r²SCANh predicts that spinel Sn3N4 (space group Fd-3m) has a c33 of 298 GPa, a c44 of 148 GPa and a c66 of 148 GPa.
PBE0 predicts that filled skutterudite Fe4CeP12 (on the r2SCAN structure) has a calculated direct gap Eg^dir of 2.21 eV. In experiments on Fe4CeP12 (Im-3), the band gap is 0.13 eV (filled skutterudite, single crystal, fit to activated behaviour).